First-principles data

Q: What does GGA-PBE give for GaInN4Sc2 (No. 111)?
A: The density is 4.816 g/cm³, the mean distance to the nearest neighbour is 2.056 Å, the lattice constant a is 4.871 Å, the lattice constant c is 4.802 Å and the mean distance from the Sc site to its 4 nearest neighbours is 2.104 Å.

Task: estimate the SevenNet-l3i5 (machine-learned potential) result for niobium metal (No. 225).
Answer: volume 19 Å³/atom
When Nb (Im-3m) is measured, the volume is 18.07 Å³/atom (diffraction).